Computed values

With B3PW91, we obtain for CdRhF₆ (R3̄) (remark: doubtful) a calculated maximum bandgap in the neighbourhood of the Fermi energy of 2.304 eV.
Calculations on neutral V_Se (site 2 of 2) in Cd₆SSe₂Te₃ (Cm) (36-atom supercell) with HSE yield a calculated maximum bandgap in the neighbourhood of the Fermi energy of 1.529 eV and a calculated energy gap between occupied and unoccupied states of 1.529 eV.
With r2SCANh, we obtain for P_Ag in chalcopyrite silver gallium disulfide (I4̄2d) (site fraction 1/10) a calculated maximum bandgap in the neighbourhood of the Fermi energy of 1.491 eV and a calculated energy gap between occupied and unoccupied states of 1.491 eV. As measured, undoped AgGaS2 (I-42d) has a band gap of 2.73 eV.
With r²SCAN, we obtain for neutral P_As (site 3 of 4) in InGa₅P₂As₄ (Pmm2) (24-atom supercell) a calculated maximum bandgap in the neighbourhood of the Fermi energy of 1.086 eV and a calculated energy gap between occupied and unoccupied states of 1.086 eV.
With HSE, we obtain for Co_Mn (site 2 of 2) in CaMn₂SnO₆ (R3) (site fraction 1/8) a calculated maximum bandgap in the neighbourhood of the Fermi energy of 2.067 eV, a calculated energy gap between occupied and unoccupied states of 2.067 eV, a cell spin magnetic moment of 30 μ_B and a largest atomic spin magnetic moment of 4.317 μ_B.
Calculations on Pt_B in silver tetracyanoborate (P4̄3m) (site fraction 1/4) with WC yield a calculated maximum bandgap in the neighbourhood of the Fermi energy of 3.602 eV and a calculated energy gap between occupied and unoccupied states of 0.000 eV.
Calculations on a neutral Ca vacancy in CaCu2SiS4 (I-42m) (32-atom cell) with HSE yield a calculated maximum bandgap in the neighbourhood of the Fermi energy of 2.686 eV, a calculated energy gap between occupied and unoccupied states of 0.000 eV, a cell spin magnetic moment of 1.994 μ_B and a largest atomic spin magnetic moment of 0.112 μ_B.
Calculations on neutral Thᵢ in Ba₂ThCu₂Se₅ (C2/m) (30-atom supercell) with r²SCAN yield a calculated maximum bandgap in the neighbourhood of the Fermi energy of 0.728 eV and a calculated energy gap between occupied and unoccupied states of 0.297 eV.
With GGA-PBEsol, we obtain for Sc₃In₂GaN₆ (Amm2) a calculated maximum bandgap in the neighbourhood of the Fermi energy of 0.844 eV and a calculated energy gap between occupied and unoccupied states of 0.844 eV.
Calculations on Fe_Ge in post-perovskite magnesium metagermanate (Cmcm) (25% Fe-doped) with LC-ωPBE (remark: doubtful: the run may have ended in a false, metastable or unconverged electronic or spin state) yield a calculated maximum bandgap in the neighbourhood of the Fermi energy of 8.685 eV, a calculated energy gap between occupied and unoccupied states of 8.685 eV, a cell spin magnetic moment of 2 μ_B and a largest atomic spin magnetic moment of 1.804 μ_B. As measured, undoped MgGeO3 (Pbca) has an optical gap of 5.68 eV (polycrystal, 295 K, diffuse reflectance).
With HSE, we obtain for Cd_Ga in Ba₂InGaO₅ (Ima2) (site fraction 1/4) (remark: doubtful: the k-mesh, or the interpolation on it, may be too coarse) a calculated maximum bandgap in the neighbourhood of the Fermi energy of 2.924 eV.
Calculations on Zr_V in Ca₂VO₃ (C2/m) (site fraction 1/8) with DSH yield a calculated maximum bandgap in the neighbourhood of the Fermi energy of 1.773 eV, a calculated energy gap between occupied and unoccupied states of 1.348 eV, a cell spin magnetic moment of 1 μ_B and a largest atomic spin magnetic moment of 2.469 μ_B.
With DD-RSH-CAM, we obtain for Mo_Bi in GeBi₂Te₄ (R3̄m) (site fraction 1/8) a calculated maximum bandgap in the neighbourhood of the Fermi energy of 0.687 eV, a calculated energy gap between occupied and unoccupied states of 0.687 eV, a cell spin magnetic moment of 3 μ_B and a largest atomic spin magnetic moment of 2.533 μ_B. In experiments on undoped GeBi2Te4 (R-3m), the band gap is 0.2 eV.
Calculations on NaLuRuH₆ (F4̄3m) with mBJ yield a calculated maximum bandgap in the neighbourhood of the Fermi energy of 3.373 eV and a calculated energy gap between occupied and unoccupied states of 3.373 eV.
Calculations on Ta_Al (site 2 of 2) in strontium dialuminate (C2/c) (site fraction 1/8) with HSE yield a calculated maximum bandgap in the neighbourhood of the Fermi energy of 3.515 eV and a calculated energy gap between occupied and unoccupied states of 2.244 eV. Experimentally, SrAl4O7 (C2/c) has an optical gap of 5.11 eV (powder, doped with 15% Dy3+, combustion synthesis, UV absorption).
With HSE, we obtain for a neutral P vacancy (site 4 of 8) in GaAl7P8 (P3m1) (64-atom cell) (remark: doubtful) a calculated maximum bandgap in the neighbourhood of the Fermi energy of 0.879 eV, a cell spin magnetic moment of 0.500 μ_B and a largest atomic spin magnetic moment of 0.039 μ_B.